Q: What does r²SCAN give for Y2Cu2Cd [P4/mbm]?
A: The largest atom-resolved magnetic moment is 0.04 μ_B, the μ_0M is 0.04 T, the absolute DOS spin polarization at E_F is 6 % and the FM stabilisation energy against the most favourable competing order is 1 meV per magnetic atom.

Q: What does r²SCAN give for Li2ScAl [I4/mmm]?
A: The largest atom-resolved magnetic moment is 0.20 μ_B, the μ_0M is 0.07 T, the absolute DOS spin polarization at E_F is 21 % and the FM stabilisation energy against the most favourable competing order is 6 meV per magnetic atom.

Q: What does r²SCAN give for tetragonal FeNbRh2 [P4/mmm]?
A: The largest atom-resolved magnetic moment is 3.43 μ_B, the μ_0M is 0.00 T, the absolute DOS spin polarization at E_F is 0.0 % and the FM stabilisation energy against the most favourable competing order is -20.9 meV per magnetic atom.

Q: What does r²SCAN give for rhombohedral CrS2Tl [R3m] (remark: the magnetic order is undecided)?
A: The largest atom-resolved magnetic moment is 2.82 μ_B, the μ_0M is 0.42 T and the FM stabilisation energy against the most favourable competing order is 1 meV per magnetic atom.
As measured, CrS2Tl (phase not stated) has a saturation moment per atom of 0.497 μB (powder, 3 K).

Task: estimate the r²SCAN result for rhombohedral Co3GeMn2 [R-3m].
Answer: largest atom-resolved magnetic moment 3.85 μ_B, absolute DOS spin polarization at E_F 52 % and FM stabilisation energy against the most favourable competing order 5 meV per magnetic atom

Task: estimate the r²SCAN result for tetragonal CoIn5Th [P4/mmm].
Answer: largest atom-resolved magnetic moment 0.91 μ_B, μ_0M 0.00 T, absolute DOS spin polarization at E_F 0.0 % and FM stabilisation energy against the most favourable competing order -14 meV per magnetic atom

Task: estimate the r²SCAN result for tetragonal CoH5K2Sr [I4mm].
Answer: largest atom-resolved magnetic moment 0.45 μ_B, μ_0M 0.00 T and FM stabilisation energy against the most favourable competing order -15 meV per magnetic atom

Task: estimate the r²SCAN result for tetragonal P2SrTc2 [I4/mmm].
Answer: largest atom-resolved magnetic moment 0.33 μ_B, μ_0M 0.11 T, absolute DOS spin polarization at E_F 27 % and FM stabilisation energy against the most favourable competing order 10 meV per magnetic atom

Q: What does r²SCAN give for TcAl [P4/mmm]?
A: The largest atom-resolved magnetic moment is 0.65 μ_B, the μ_0M is 0.00 T, the absolute DOS spin polarization at E_F is 0.0 % and the FM stabilisation energy against the most favourable competing order is -16.3 meV per magnetic atom.

Q: What does r2SCAN+rVV10 give for tetragonal CCoLa [P4_2/mmc]?
A: The largest atom-resolved magnetic moment is 1.30 μ_B, the μ_0M is 0.00 T, the absolute DOS spin polarization at E_F is 0.0 % and the FM stabilisation energy against the most favourable competing order is -83 meV per magnetic atom.

Task: estimate the r²SCAN result for Ta2MoFe [Fm-3m].
Answer: largest atom-resolved magnetic moment 1.32 μ_B, μ_0M 0.00 T, absolute DOS spin polarization at E_F 0.0 % and FM stabilisation energy against the most favourable competing order -41 meV per magnetic atom

Q: What does r²SCAN give for orthorhombic BaEuO4Si [Pnma]?
A: The largest atom-resolved magnetic moment is 6.78 μ_B, the μ_0M is 0.79 T and the FM stabilisation energy against the most favourable competing order is 1 meV per magnetic atom.

Q: What does r²SCAN give for hexagonal Al5Ca7H3Si5 [P-6m2]?
A: The largest atom-resolved magnetic moment is 0.07 μ_B, the μ_0M is 0.02 T and the absolute DOS spin polarization at E_F is 2 %.

Q: What does r2SCAN+rVV10 give for rhombohedral Mn5SSe4 [R-3m]?
A: The largest atom-resolved magnetic moment is 4.34 μ_B, the μ_0M is 0.00 T and the FM stabilisation energy against the most favourable competing order is -106 meV per magnetic atom.

Q: What does r²SCAN give for quaternary Heusler CoFeGeMn?
A: The largest atom-resolved magnetic moment is 2.97 μ_B, the μ_0M is 1.03 T, the absolute DOS spin polarization at E_F is 81 % and the FM stabilisation energy against the most favourable competing order is 16 meV per magnetic atom.
Experiment gives CoFeGeMn (F-43m) a saturation moment per atom of 1.052 μB (5 K, SQUID magnetometry).

Q: What does r2SCAN+rVV10 give for hexagonal HIrPSr [P-6m2] (remark: the magnetic order is undecided)?
A: The largest atom-resolved magnetic moment is 0.21 μ_B, the μ_0M is 0.00 T, the absolute DOS spin polarization at E_F is 0.0 % and the FM stabilisation energy against the most favourable competing order is -3.7 meV per magnetic atom.